At the r2SCAN+D3(BJ) level, ZnBiI (space group Cmcm) (-1.6% uniaxial strain along [001]) (remark: without LO-TO splitting) shows a highest zone-center phonon frequency of 191 cm⁻¹. According to GGA-PBEsol, BaRaPd2O6 (space group P3m1) (remark: without LO-TO splitting) has a highest zone-center phonon frequency of 597 cm⁻¹. At the r²SCAN level, alpha-PbO2 (space group Pbcn) (+0.5% uniaxial strain along [100]) (remark: without LO-TO splitting) shows a highest zone-center phonon frequency of 622 cm⁻¹. Experiment gives unstrained PbO2 (P42/mnm) a highest zone-centre phonon of 653 cm⁻¹ (Raman). According to PET-MAD-S 1.6 (machine-learned potential), Y6WO12 (space group R-3) (+1.2% uniaxial strain along [0001]) (remark: without LO-TO splitting) has a highest zone-center phonon frequency of 779 cm⁻¹. At the HSE level, 15R-SiC (space group R3m) (+0.8% uniaxial strain along [11-20]) (remark: without LO-TO splitting) shows a highest zone-center phonon frequency of 957 cm⁻¹. As measured, unstrained SiC (15R, R3m) has a highest zone-centre phonon of 965 cm⁻¹ (Raman). According to HSE06+D3, ZrAs2O6F2 (space group P-3m1) (at 6 GPa) (remark: without LO-TO splitting) has a highest zone-center phonon frequency of 1066 cm⁻¹. According to GGA-PBEsol, K2RbSc3Te6 (space group Cm) (remark: without LO-TO splitting) has a highest zone-center phonon frequency of 241 cm⁻¹. At the GGA-PBEsol level, BaSnHgO2Cl2 (space group Cm) (on the lattice of SnPbHgO2Cl2) (remark: without LO-TO splitting) shows a highest zone-center phonon frequency of 559 cm⁻¹. According to GGA-PBEsol, Rb2Ga2SeTe3 (space group C2) (remark: without LO-TO splitting) has a highest zone-center phonon frequency of 234 cm⁻¹. According to r²SCAN, Al2InGa2As5 (space group Cm) (+2.4% biaxial strain in the (010) plane) (remark: without LO-TO splitting) has a highest zone-center phonon frequency of 346 cm⁻¹. At the DFT-LDA level, Ti3In (space group I4/mmm) (+2% uniaxial strain along [001], other dimensions held) (remark: without LO-TO splitting) shows a highest zone-center phonon frequency of 265 cm⁻¹. According to r²SCAN, Ti5S4 (space group I4/m) (remark: without LO-TO splitting) has a highest zone-center phonon frequency of 384 cm⁻¹. According to HISS, Li3AgCl4 (space group I-42m) (remark: without LO-TO splitting) has a highest zone-center phonon frequency of 375 cm⁻¹. According to SevenNet-0 (machine-learned potential), anti-ThCr2Si2-type Er2BiO2 (space group I4/mmm) (remark: without LO-TO splitting) has a highest zone-center phonon frequency of 412 cm⁻¹. According to MACE-MPA-0 (machine-learned potential), Ba4PtP (space group P2/m) (+1% biaxial strain in the (010) plane) (remark: without LO-TO splitting) has a highest zone-center phonon frequency of 186 cm⁻¹. According to SevenNet-l3i5 (machine-learned potential), CdCoCu4O6 (space group Pmm2) (remark: not the ground state; without LO-TO splitting) has a highest zone-center phonon frequency of 505 cm⁻¹. According to Stillinger-Weber (force field), zinc-blende CdTe (space group F-43m) (+4.5% shear strain between [001] and [110]) (remark: without LO-TO splitting) has a highest zone-center phonon frequency of 170 cm⁻¹. Experiment gives unstrained CdTe (F-43m) a highest zone-centre phonon of 141 cm⁻¹ (Raman scattering). At the HSE level, ZrRh2Li (space group P4/mmm) (remark: without LO-TO splitting) shows a highest zone-center phonon frequency of 450 cm⁻¹. At the r²SCAN level, Mg2SiS4 (space group I-42m) (remark: without LO-TO splitting) shows a highest zone-center phonon frequency of 536 cm⁻¹. At the MACE-MPA-0 (machine-learned potential) level, Ba2ScNaO4 (space group P4/mmm) (remark: without LO-TO splitting) shows a highest zone-center phonon frequency of 499 cm⁻¹. According to r²SCAN, Mg2CdHgS2Se2 (space group Pmm2) (-1.5% biaxial strain in the (010) plane) (remark: without LO-TO splitting) has a highest zone-center phonon frequency of 349 cm⁻¹. At the GFN1-xTB (tight binding) level, CSi3 (space group P-6m2) (+1.5% biaxial strain in the (0001) plane) (remark: without LO-TO splitting) shows a highest zone-center phonon frequency of 673 cm⁻¹. According to BEEF-vdW, Zn2ScPd2 (space group C2/m) (remark: without LO-TO splitting) has a highest zone-center phonon frequency of 216 cm⁻¹. At the r²SCAN level, Ti2AgB2 (space group Cmmm) (remark: without LO-TO splitting) shows a highest zone-center phonon frequency of 892 cm⁻¹.